{"formula": "Cd2SeTe", "sg": "I-42d", "case": "at p = 1.5 GPa", "xc": "DFT-PBEsol", "volume [Å³ per atom]": 30}
{"formula": "ZnGaZr6", "sg": "P-6m2", "xc": "DFT-r2SCAN", "volume [Å³ per atom]": 21}
{"formula": "Cu2Ni3", "sg": "R-3m", "case": "at p = 8 GPa", "xc": "EAM (force field)", "volume [Å³ per atom]": 11}
{"formula": "In3P2N", "sg": "I-4m2", "xc": "DFT-r2SCAN", "volume [Å³ per atom]": 22}
{"formula": "V3Ru", "sg": "Pm-3n", "xc": "DFT-r2SCAN", "volume [Å³ per atom]": 13}
{"formula": "GaLaSe2", "sg": "P21", "case": "at p = 2 GPa", "xc": "optB88-vdW", "volume [Å³ per atom]": 25}
{"formula": "Ta2NbSi", "sg": "Ama2", "case": "-1% biaxial strain in the (010) plane", "xc": "r2SCAN+rVV10", "volume [Å³ per atom]": 16}
{"formula": "PbGeSi", "sg": "P-1", "xc": "MACE-MPA-0 (machine-learned potential)", "volume [Å³ per atom]": 27}
{"formula": "Sn2InZr", "sg": "P4/mmm", "xc": "LAK", "volume [Å³ per atom]": 25}
{"formula": "Ga2ZnInBa", "sg": "F222", "xc": "HISS", "volume [Å³ per atom]": 24}
{"formula": "magnesium boron nitride (Mg3BN3)", "sg": "P63/mmc", "xc": "mBEEF", "volume [Å³ per atom]": 12, "measured": "volume = 12.46 Å³/atom (diffraction)"}
{"formula": "Sn2AuNi3", "sg": "P-3m1", "xc": "MS0", "volume [Å³ per atom]": 14}
{"formula": "Hg3SSe2", "sg": "P3m1", "xc": "DFT-r2SCAN", "volume [Å³ per atom]": 28}
{"formula": "YbPdCu4", "sg": "F-43m", "xc": "optB88-vdW", "volume [Å³ per atom]": 14}
{"formula": "PdLaSi", "sg": "P-6m2", "case": "under uniaxial strain of -2.4% in the [1-100] direction", "xc": "AM05", "volume [Å³ per atom]": 22}
{"formula": "BeMgAsH", "sg": "P3m1", "xc": "HSE12", "volume [Å³ per atom]": 13}
{"formula": "Sn3GeO8", "sg": "P-4m2", "case": "at 10 GPa", "xc": "SevenNet-l3i5 (machine-learned potential)", "volume [Å³ per atom]": 13}
{"formula": "Hg4Se2STe", "sg": "Amm2", "xc": "r2SCAN+D3(BJ)-ATM", "volume [Å³ per atom]": 30}
{"formula": "C2CdN2S2", "sg": "P21/c", "xc": "rVV10", "volume [Å³ per atom]": 19}
{"formula": "Zn4MgSe2Te3", "sg": "R3m", "xc": "HSE12", "volume [Å³ per atom]": 27}
{"formula": "ZnCdSnO3", "sg": "P-3m1", "xc": "r2SCAN+rVV10", "volume [Å³ per atom]": 13}
{"formula": "Tl2Ga2Se3Te", "sg": "R3m", "case": "+2.4% biaxial strain in the (0001) plane", "xc": "BEEF-vdW", "volume [Å³ per atom]": 34}
{"formula": "Hg2V", "sg": "I4/mmm", "xc": "MACE-MPA-0 (machine-learned potential)", "volume [Å³ per atom]": 20}
{"formula": "ZrKCs2OH5", "sg": "I4mm", "case": "under uniaxial strain of -1% in the [100] direction", "xc": "DFT-PBEsol", "volume [Å³ per atom]": 20}